Simulation summary

crystal  space group  system  method  remark  result  experiment
orthorhombic RbAs  Cmcm  -  DFT (r2SCAN)  -  density 3.772 g/cm³; mean distance to the nearest neighbour 3.060 Å; lattice constant a 5.369 Å; lattice constant b 12.21 Å; lattice constant c 4.309 Å; mean distance from the Rb site to its 15 nearest neighbours 3.963 Å  -
Sr2MgAlIn2  Cm  +1.5% uniaxial strain along [010]  PET-OMAD-S (machine-learned potential)  -  volume 28.1 Å³/atom  -
cubic TiY3O  Pm-3m  -  DFT (LDA)  doubtful  formation energy -1.22 eV/atom  -
trigonal W4S5Se3  P3m1  1.5 GPa  optB86b-vdW  -  volume 18.4 Å³/atom  -
monoclinic C4S6  P21/c  -  HSE06+D3(BJ)  -  lowest optical phonon at the zone centre (negative if imaginary) 53.86 cm⁻¹  -
orthorhombic Cu5Si (pentacopper silicide)  Cmmm  -  DFT-PBEsol  -  density of states within about 0.2 eV of the Fermi level 0.308 states/eV per atom; shear modulus (Hill average) 58.70 GPa; Young's modulus (Hill average) 157.9 GPa; Poisson's ratio (Hill average) 0.345; longitudinal speed of sound in a polycrystal 5.442 km/s; transverse speed of sound in a polycrystal 2.649 km/s  -
tetragonal NiIr2Zr  P4/mmm  -  HSE12s  -  bulk modulus 261 GPa  -
rhombohedral La3N2  R-3m  in the Y3N2 lattice  HSE06+D3(BJ)  -  lowest optical phonon at the zone centre (negative if imaginary) 95.08 cm⁻¹  -
orthorhombic WTi  Pmm2  -  DFT (r2SCAN)  -  volume 16.3 Å³/atom  -
tetragonal Hf2GeSb3  P-4m2  -  PET-OMat-S (machine-learned potential)  -  shear modulus (Hill average) 52.86 GPa; Young's modulus (Hill average) 133.0 GPa; elastic constant C11 136.9 GPa; elastic constant C12 84.71 GPa; elastic constant C13 48.41 GPa; elastic constant C33 187.3 GPa  -
monoclinic indium vanadate  C2/m  -  hybrid DFT (HSE06)  -  volume 13.8 Å³/atom  InVO4 (Cmcm): volume = 13.53 Å³/atom (diffraction)
cubic MgBa3O4  Pm-3m  -  TASK  -  computed band gap 2.78 eV  -
In7P2As3Sb2  R3m  -0.75% uniaxial strain along [1-100]  DFT (r2SCAN)  -  volume 29.5 Å³/atom  -
rhombohedral Zn4SSe2Te  R3m  -  hybrid DFT (HSE06)  -  computed smallest direct gap 1.342 eV; hole mass (harmonic mean over directions) 0.311 m_e  -
rhombohedral MgAsSe3  R-3  -  r2SCAN+rVV10  -  formation energy -0.61 eV/atom  -
hexagonal Na3Sb  P63/mmc  at 2 GPa  DFT (r2SCAN)  -  volume 26.8 Å³/atom  Na3Sb (P63/mmc) at ambient pressure: volume = 29.48 Å³/atom (diffraction)